Calculated properties

- Y2AlN3 (P63mc): PBE0@PBE theoretical direct band gap 4.047 eV
- silica (SiO₂) (Cmcm, orthorhombic), +1% biaxial strain in (100), no Poisson relaxation: HSE06@PBE theoretical direct band gap 7.222 eV [lab value: unstrained SiO2 (P42/mnm): optical gap 8.75 eV (single crystal, 290 K, optical absorption threshold)]
- SnCdCl₄, 2D sheet: HSE03 theoretical direct band gap 4.170 eV
- MgS (R3m): hybrid DFT (HSE06) theoretical direct band gap 4.555 eV
- MgPbSSe (R3m, rhombohedral), at a pressure of 4 GPa: HSE06@PBE theoretical direct band gap 2.898 eV
- scandium tantalate (ScTaO₄) (P4̄m2, tetragonal), at a pressure of 4 GPa: SCAN theoretical direct band gap 3.442 eV
- InSc₂N₃ (P3̄m1, trigonal), +2% biaxial strain in (101̄0), no Poisson relaxation: HSEsol theoretical direct band gap 2.526 eV
- MoWSe₄, 2D sheet: DFT-PBEsol theoretical direct band gap 1.553 eV